Computed values

PBEsol run on SnCdCu2SSe3 (space group Cm, No. 8), +3% [010] uniaxial strain finished: theoretical energy band gap = 0.00 eV
HSE06 run on K3Rb3TeS2Se3 (space group R3, No. 146) finished: mass density = 2.942 g/cm^3, mean nearest-neighbor separation = 2.870 Å, unit-cell parameter a = 9.196 Å, unit cell dimension c = 18.55 Å, mean nearest-neighbor distance dNN(Te) = 2.586 Å, mean nearest-neighbor distance dNN(S) = 2.280 Å
PBEsol run on MgMn4Sn (space group F-43m) finished: average volume per atom = 13.0 Å³ per atom
PBEsol run on AlCd2 (space group Cmmm, No. 65) finished: incompressibility = 65 GPa
PBEsol run on HfBa2S4 (space group I4/mmm, No. 139), (001) in-plane biaxial strain of -2.25% finished: lowest optical phonon frequency at Γ (imaginary shown as negative) = -38.59 cm⁻¹
PBEsol run on wurtz-stannite Cu2MgSiS4 finished: formation energy per atom = -0.75 eV/atom
HSE06 run on Ti4InSiN2 (space group P-6m2) finished: incompressibility = 176 GPa
PET-MAD-S 1.6 (machine-learned potential) run on TiW2SiC4 (space group P3m1, No. 156) finished: incompressibility = 204 GPa
rigid-ion Morse (force field) run on rock-salt zinc oxide (space group Fm-3m, No. 225), -1% [001] uniaxial strain finished: strain energy = 0.773 meV atom⁻¹, uniaxial stress (+ tensile, − compressive) = -2.801 GPa
PET-OMAD-S (machine-learned potential) run on MgHf3N (space group Pm-3m) finished: average volume per atom = 17.3 Å³ per atom
PBEsol run on CsHSe (space group P21/m, No. 11) finished: lowest optical phonon frequency at Γ (imaginary shown as negative) = 15.66 cm⁻¹, mean electronic dielectric constant ε∞ = 3.196, polarization-averaged long-wavelength refractive index = 1.788
PBEsol run on AlWNb2 (space group Fm-3m, No. 225) (remark: doubtful: the cell is unstable against strain in DFT) finished: elastic stiffness coefficient c11 = 184.9 GPa, elastic stiffness coefficient c12 = 203.7 GPa, elastic stiffness coefficient c44 = 75.17 GPa
PET-MAD-S 1.6 (machine-learned potential) run on Y5LuN6 (space group C2/m) finished: incompressibility = 149 GPa
PBEsol run on ordered ZrSiTe0.5Se0.5 (space group P4mm, No. 99) finished: elastic stiffness coefficient c33 = 82.26 GPa, elastic stiffness coefficient c44 = 68.06 GPa, ρ0λ averaged over transport directions = 77.72 10⁻¹⁶ Ω m², basal-plane ρλ = 55.11 10⁻¹⁶ Ω m², VRH Poisson's ratio = 0.198, longitudinal wave speed cL in a polycrystal = 5.257 km s⁻¹
PET-OMAD-S+D3(BJ) (machine-learned potential) run on seleninyl fluoride (SeOF2) (space group Pca21, No. 29), under 8 GPa pressure finished: average volume per atom = 11.9 Å³ per atom [measured: SeOF2 (Pca21) at ambient pressure: volume = 16.44 Å³/atom (diffraction)]
PBEsol run on Sc3Pd2Ru (space group P4/mmm) finished: formation energy per atom = -0.83 eV/atom
HSE06 run on CuSi (space group Immm, No. 71), under 5 GPa pressure finished: lowest optical phonon frequency at Γ (imaginary shown as negative) = 80.17 cm⁻¹
HSE06 run on AlZn2Pd3 (space group Cmmm, No. 65) finished: lowest optical phonon frequency at Γ (imaginary shown as negative) = 43.63 cm⁻¹
r2SCAN+rVV10+SOC run on ordered Sn0.25Ge0.75Se0.25Te0.75 (space group Pm, No. 6), (001) in-plane biaxial strain of -1.5% finished: average volume per atom = 27.6 Å³ per atom
r2SCAN run on Sn2Si3C3 (space group Pm, No. 6), (100) in-plane biaxial strain of +0.5% (remark: without LO-TO splitting) finished: highest Γ-point phonon frequency = 994 cm⁻¹
r2SCAN-L run on CdLiSeI (space group R3m, No. 160) finished: effective mass of electrons = 0.18 m_0
PBEsol run on ZnLiRbSe2 (space group I-4m2, No. 119) finished: average volume per atom = 23.6 Å³ per atom
r2SCAN run on ordered Cs0.5Rb0.5KSe (space group P4mm, No. 99) finished: effective mass of electrons = 0.30 m_0
DD-r2SCANH run on YRbS2 (space group P63/mmc, No. 194) finished: theoretical minimum vertical band gap = 4.739 eV